First-principles data

* Mg₂HgSeTe₂ (space group I4̄m2): PET-OMAD-S (machine-learned potential) elastic stiffness coefficient c44 16.63 GPa, Voigt-Reuss-Hill Poisson ratio ν_VRH 0.375, speed of sound (longitudinal, polycrystalline) 3.215 km s⁻¹, polycrystalline shear wave velocity 1.438 km s⁻¹, elastic Debye temperature θD 153.4 K
* In2AlP2As (space group I-4m2): vdW-DF-C09 V/N 24.9 Å³/atom
* CdZnSe2 (space group P-4m2), -2% uniaxial strain along [001]: PBE+D3(BJ) computed lowest direct bandgap 0.864 eV; vs experimental value: unstrained CdZnSe2 (alloy, F-43m): band gap = 2.1 eV (experimental value quoted from Adachi's 2009 compilation)
* rock-salt KBr (space group Fm-3m): PBEsol bulk modulus B 16 GPa; vs experimental value: bulk modulus = 15.02 GPa (cubic)